DFT results

| Compound | Space group | System | Method | Remark | Result | experiment |
|---|---|---|---|---|---|---|
| (11-20)-oriented ordered Sc0.5In0.5N surface | R-3m, rhombohedral | 9.9 Å film | PET-OMat-S (machine-learned potential) | - | specific surface energy 1.86 J/m² | - |
| (11-20)-oriented CoCu surface | P-6m2, hexagonal | 3.7 Å film | PW91 | doubtful | electron spin polarization in an energy window around E_F -63.14 % | - |
| cubic GeTe | Fm-3m | (100) surface, 6.0 Å film | DFT-PBEsol | - | average nearest-neighbour interatomic distance 2.700 Å; height difference between the highest and lowest nuclei in the film 3.063 Å; closest atom–atom distance 2.700 Å | - |
| CaHfO2Te | I4mm, tetragonal | - | HSEsol | - | calculated band gap E_g 0.58 eV | - |
| (001)-oriented Ruddlesden-Popper Ba2RuO4 surface | - | 20.4 Å film | MACE-MPA-0 (machine-learned potential) | - | specific surface energy 0.33 J/m² | - |
| (010)-oriented ZrSi3O8 surface | Cmmm, orthorhombic | 9.5 Å film | DFT-PBE | - | EA 4.31 eV | - |
| (001)-oriented anatase-type SnO2 surface | - | 5.2 Å film | DFT-HSE06 | doubtful: the step to a band edge, which was taken from another method's bands, may not hold here | ionization energy 7.53 eV | SnO2 (P42/mnm): ionisation energy 7.9 eV |
| (001)-oriented cubic SrSi2 surface | - | 4.9 Å film | DFT-PBEsol | - | calculated band gap E_g 0.00 eV | bulk SrSi2 (P4332): band gap 0.04 eV (polycrystal, electrical transport) |
| NiCuAl | Cm, monoclinic | - | PET-OMat-S (machine-learned potential) | - | Hill shear modulus 51.74 GPa; aggregate Young's modulus Y (VRH) 138.4 GPa | - |
| Sb2Te3 | R-3m, rhombohedral | - | r²SCAN+D4 | doubtful: it includes the strain energy of another functional's geometry | heat of formation -0.12 eV/atom | formation enthalpy -13.9 kcal/mol (298 K, EMF) |
| Hf2Ti5IrSi8 | Pm, monoclinic | neutral titanium vacancy (V_Ti) (site 1 of 5), 32-atom cell | DFT-PBEsol | - | density of states within about 0.4 eV of the Fermi energy 0.444 states/eV per atom | - |
| orthorhombic As | - | 2D form, 1 layer | PBE+D3(BJ) | - | EA 3.82 eV | - |
| FeMg3S8 | R-3, rhombohedral | nitrogen-on-sulfur substitution (N_S) (next to 1 S), 12.5% N | PBEsol0 | doubtful: the run may have ended in a false, metastable or unconverged electronic or spin state | calculated largest eigenvalue gap in the neighborhood of the Fermi level 1.708 eV; calculated occupied-unoccupied gap 0.000 eV; M_tot per cell 0.407 μ_B; largest atomic spin magnetic moment 0.253 μ_B | - |
| Ca2MgNi3H9 | P-3m1, trigonal | - | MACE-MPA-0 (machine-learned potential) | - | v_t (polycrystal) 3.657 km/s; Debye temperature Θ_D from the average sound velocity 595.6 K | - |
| Pb5SeTe4 | C2/m | (100) surface, 19.8 Å film | PET-MAD-S 1.6 (machine-learned potential) | - | specific surface energy 0.33 J/m² | - |
| CoRh2CuAl8 | Cmmm, orthorhombic | - | SCAN | doubtful: it includes the strain energy of another functional's geometry | heat of formation -0.55 eV/atom | - |
| (110)-oriented CsCl-type AuZn surface | - | 6.7 Å film | DFT-PBE | - | specific surface energy 0.72 J/m² | - |
| MoTaS4 | P-6m2, hexagonal | neutral antisite tantalum on the molybdenum sublattice (Ta_Mo), 24-atom cell | PBE+rVV10L | - | density of states within about 0.4 eV of the Fermi energy 0.448 states/eV per atom | - |
| cuprite (Cu2O) | - | (111)-oriented surface, 9.8 Å film | DFT-PBEsol | - | EA 4.28 eV | Cu2O (cuprite, Pn-3m): electron affinity 3.2 eV |
| Al2NP | R3m | Mg substituting for Al (4-fold site), 1 in 14 | DFT-PBE | - | a-axis lattice constant 3.444 Å; unit cell dimension c 17.81 Å; mean nearest-neighbor distance d_NN of the dopant site 2.019 Å; change in cell volume per atom -0.192 % | - |
| (11-20)-oriented MoP surface | P-6m2, hexagonal | 6.4 Å film | DFT-r2SCAN | - | average nearest-neighbour interatomic distance 2.402 Å; height difference between the highest and lowest nuclei in the film 5.077 Å; closest atom–atom distance 2.366 Å | - |
| (11-20)-oriented GaAl2N3 surface | P3m1, trigonal | 4.7 Å film | DFT-PBEsol | - | average nearest-neighbour interatomic distance 1.831 Å; height difference between the highest and lowest nuclei in the film 3.289 Å; closest atom–atom distance 1.788 Å | - |
| Mg2Cd2CaZnO6 | Cm, monoclinic | - | DFT-PBEsol | doubtful | direction-averaged hole mass m_h (harmonic mean) 2.457 m₀ | - |
| BaSrZr2O6 | I-42m, tetragonal | tantalum-on-zirconium substitution (Ta_Zr), 1 in 8 | DFT (LDA) | doubtful: it includes the strain energy of another functional's geometry | ΔE_sub 2.16 eV | - |
| (10-10)-oriented YAl2N3 surface | P-3m1, trigonal | 5.4 Å film | DFT-PBEsol | - | specific surface energy 2.96 J/m² | - |
| SnGeO4 | I-4m2 | - | HSE06@PBE | - | calculated band gap E_g 3.09 eV | - |
| NaLaS2 | I4_1/amd, tetragonal | - | PET-OMAD-S (machine-learned potential) | - | mean atomic volume 24.9 Å³ per atom | - |
| RbPb2AsBr2 | P-6m2, hexagonal | - | DFT-PBEsol | without LO-TO splitting | highest Γ-point phonon frequency 143 1/cm | - |
| BiSbSeTe2 | - | neutral Te vacancy (site 4 of 4) in a sheet, 20-atom cell | DFT-r2SCAN | - | thickness t measured between outermost atomic centres 7.544 Å; mean radial displacement of the defect's first coordination shell (positive outward) -0.086 Å; maximum host-atom displacement 0.262 Å | - |
| Li4NF | I4_1/a, tetragonal | carbon-on-nitrogen substitution (C_N), 1 in 8 | DFT-PBEsol | - | ΔE_sub 4.14 eV | - |
| zinc-blende Sn0.5Ge0.5 | - | - | GFN1-xTB (tight binding) | - | speed of sound (longitudinal, polycrystalline) 4.118 km/s; v_t (polycrystal) 2.007 km/s; Debye temperature Θ_D from the average sound velocity 220.4 K | - |
| 1T-SnSe2 | - | - | PBE+D3(BJ) | - | a-axis lattice constant 3.840 Å; unit cell dimension c 6.007 Å; ρ 5.988 g/cm³; average nearest-neighbour interatomic distance 2.730 Å; Sn–neighbour distance averaged over the 6 closest atoms 2.730 Å | a = 3.83 Å (CdI2-type layered, single crystal, HRTEM), density 6.01 g/cm³ (trigonal) |